Crystal & Symmetry & Case & lab value & Theory & Remark & Result \\
\hline
Bi2SbTe3 & P-3m1 & - & - & rSCAN & - & density of states at the Fermi level 0.523 states/eV per atom \\
SnGeSeTe & Pmm2 & +1.5% biaxial strain in the (001) plane, other dimensions held & - & DFT-PBEsol & - & lowest optical phonon at the zone centre (negative if imaginary) 14.96 cm⁻¹ \\
6H-carborundum & - & - & band gap = 3.03 eV (6H, 0 K, indirect) & mBJ & - & calculated band gap 2.96 eV \\
magnesium silicon nitride (MgSiN$_{2}$) & P3m1, #156 & (0001) in-plane biaxial strain of +0.5% & unstrained MgSiN2 (wurtzite-derived orthorhombic, Pna21): highest zone-centre phonon = 1026 cm⁻¹ (powder, Raman) & DFT-PBE & without LO-TO splitting & top optical phonon 1021 cm⁻¹ \\
alpha-lithium metaaluminate & R-3m, #166 & (0001) in-plane biaxial strain of -1% & unstrained LiAlO2 (P41212): volume = 10.52 Å³/atom (diffraction) & PBE+D3(BJ) & - & volume 7.9 Å³ per atom \\
fluorite calcium difluoride & - & - & band gap = 12.0 eV & HSE06@PBE & - & calculated band gap 9.21 eV \\
TiGeSi & Fdd2, #43 & under 4.5 GPa & - & DFT-PBE & - & density of states within about 0.2 eV of the Fermi level 0.364 states/eV per atom \\
ordered W$_{0.5}$Mo$_{0.5}$Al$_{5}$ & P312, #149 & - & - & DFT-PBE & doubtful: it includes the strain energy of another functional's geometry & energy of formation -0.20 eV per atom \\